{"formula": "KAgF3 (potassium silver fluoride)", "sg": "Pnma", "observed": "volume 16.09 Å³/atom (293 K, diffraction)", "xc": "r2SCAN", "volume [Å³/atom]": 16}
{"formula": "BiCu4O4 (bismuth copper oxide)", "sg": "P1", "xc": "r²SCAN+rVV10", "volume [Å³/atom]": 13}
{"formula": "VTcO4 (vanadium technetium oxide)", "sg": "I41md", "xc": "r²SCANh", "volume [Å³/atom]": 10}
{"formula": "Ba6Nb3Mo4O21 (barium niobium molybdenum oxide)", "sg": "R-3", "xc": "r2SCAN", "volume [Å³/atom]": 14}
{"formula": "BaTmCuFeO5", "sg": "P4mm", "xc": "r²SCAN+U", "volume [Å³/atom]": 13}
{"formula": "LaMg2AsS5", "sg": "P-1", "xc": "r²SCAN+rVV10", "volume [Å³/atom]": 21}
{"formula": "AgAu5Se3 (silver gold selenide)", "sg": "P63/mcm", "xc": "r²SCAN+rVV10", "volume [Å³/atom]": 21}
{"formula": "Mo5NiP2", "sg": "Ima2", "xc": "r²SCAN+rVV10", "volume [Å³/atom]": 14}
{"formula": "FeNb2O7 (iron niobium oxide)", "sg": "P1", "xc": "r²SCAN+U+rVV10", "volume [Å³/atom]": 13}
{"formula": "Ga2TiS5 (gallium titanium sulfide)", "sg": "Cmcm", "xc": "r²SCAN+rVV10", "volume [Å³/atom]": 22}
{"formula": "Ga5C4 (gallium carbide)", "sg": "P21", "xc": "r2SCAN", "volume [Å³/atom]": 15}
{"formula": "Mn13Pd7As", "sg": "Imm2", "xc": "r2SCAN", "volume [Å³/atom]": 15}
{"formula": "Zn3NiTe5", "sg": "P3", "xc": "r²SCAN+rVV10", "volume [Å³/atom]": 27}
{"formula": "ordered CaSn0.5Si0.5Te3", "sg": "Pbam", "xc": "r2SCAN", "volume [Å³/atom]": 35}
{"formula": "CuRu2OI6", "sg": "Pc", "xc": "r²SCAN+rVV10", "volume [Å³/atom]": 29}
{"formula": "NiHfSe4 (nickel hafnium selenide)", "sg": "P63/mmc", "xc": "r²SCAN+rVV10", "volume [Å³/atom]": 22}